When Ge9Si (I-4m2, no. 119) (+1.2% shear strain between [001] and [100]) is calculated with GFN1-xTB (tight binding), the calculated E_gap is 0.00 eV. When Cs3RbLi2In2Br12 (R3m, no. 160) is calculated with GGA-PBEsol, the calculated E_gap is 2.17 eV. When Mn2PdZn (P4/mmm, no. 123) is calculated with AM05 (remark: not the ground state), the calculated E_gap is 0.00 eV. We ran DFT-LDA on Ta3TiSi8 (C222) (-1.2% uniaxial strain along [010]) and found that its calculated E_gap is 0.00 eV. We ran GGA-PBE on MnPS3 (C2/m, no. 12) (+1.6% biaxial strain in the (001) plane) and found that its calculated E_gap is 1.08 eV. When unstrained MnPS3 (C2/m) is measured, the band gap is 3.0 eV. We ran WC on antiperovskite Co3SnC (Pm-3m) (+2.4% biaxial strain in the (001) plane) and found that its calculated E_gap is 0.00 eV. When ScPb2SbO6 (P4/mmm) (at 4 GPa) is calculated with HSE06 hybrid DFT, the calculated E_gap is 3.37 eV. We ran r²SCAN+SOC on Si5CGe4 (R3m, no. 160) (+2% biaxial strain in the (0001) plane) and found that its calculated E_gap is 0.00 eV. When MnCr2Te4 (C2/m, no. 12) is calculated with GGA-PBEsol, the calculated E_gap is 0.00 eV. When Al3InO6 (R3, no. 146) is calculated with GGA-PBEsol, the calculated E_gap is 3.42 eV. When SnBi2Sb2Te7 (P3m1, no. 156) (+2.4% biaxial strain in the (0001) plane, other dimensions held) is calculated with PBE0@PBE (remark: doubtful: the step to a band edge, which was taken from another method's bands, may not hold here), the calculated E_gap is 0.78 eV. We ran r2SCAN meta-GGA on NaBiHf2O6 (P4/mmm, no. 123) and found that its calculated E_gap is 2.54 eV. We ran WC on ZrZn3 (Pm-3m, no. 221) (on the lattice of TiZn3) and found that its calculated E_gap is 0.00 eV. When Ba3Y2O5F2 (I4/mmm) (on the lattice of Ba3In2O5F2) is calculated with PBE0, the calculated E_gap is 5.47 eV. When LaHg2 (P6/mmm) is calculated with rVV10, the calculated E_gap is 0.00 eV. When Cd4ZnS2Se3 (Imm2) is calculated with AM05, the calculated E_gap is 0.90 eV. When MgSnSSe (R3m) is calculated with HSE06 hybrid DFT, the calculated E_gap is 0.88 eV. We ran GGA-PBE on cubic K2SiF6 (+3% biaxial strain in the (001) plane) and found that its calculated E_gap is 6.98 eV. Measurements on unstrained K2SiF6 (Fm-3m) find an optical gap of 9.6 eV (powder, 7.3 K, exciton peak in synchrotron VUV luminescence excitation spectrum). We ran HSE06@PBE on GaBN2 (R3m) (at 5 GPa) and found that its calculated E_gap is 4.16 eV. We ran DFT-LDA on MgI2 (R-3m, no. 166) and found that its calculated E_gap is 3.08 eV. We ran r²SCAN+D3(BJ) on As2AlB3N6 (P3m1, no. 156) (at 8 GPa) and found that its calculated E_gap is 0.00 eV. We ran HSE06@PBE on CdZn3S4 (P-43m, no. 215) and found that its calculated E_gap is 2.93 eV. When Cd0.25Zn0.75S (alloy, P63mc) is measured, the band gap is 3.2 eV (film, optical absorption). When Pb5SeTe4 (I4/mmm, no. 139) is calculated with r2SCAN meta-GGA, the calculated E_gap is 0.84 eV. We ran r2SCAN meta-GGA on Cu2PbGeSe4 (I-4, no. 82) (remark: doubtful: so small a gap may close between the k-points) and found that its calculated E_gap is 0.08 eV. When MnFe2Co (P2/m, no. 10) (-2% biaxial strain in the (001) plane) is calculated with r2SCAN meta-GGA, the calculated E_gap is 0.00 eV. We ran GGA-PBEsol on RuCu (C2/m) and found that its calculated E_gap is 0.00 eV. We ran GGA-PBE on SnO2 (P6222, no. 180) and found that its calculated E_gap is 1.84 eV. In experiments on SnO2 (P42/mnm), the band gap is 3.6 eV (bulk). When PTaO4 (Cmmm) (on the lattice of AsTaO4) is calculated with GGA-PBE, the calculated E_gap is 0.62 eV. When TaTiCN (R3m, no. 160) is calculated with GGA-PBE, the calculated E_gap is 0.00 eV. We ran HSEsol on ScPb2BiO6 (Fm-3m) (on the lattice of ScPb2TaO6) (remark: doubtful: the step to a band edge, which was taken from another method's bands, may not hold here) and found that its calculated E_gap is 3.92 eV. When InGa5N6 (Cm, no. 8) (+1% biaxial strain in the (001) plane) is calculated with GGA-PBE, the calculated E_gap is 1.04 eV. We ran GW (G0W0@PBE) on Li2RhInO4 (P-3m1, no. 164) and found that its calculated E_gap is 1.19 eV.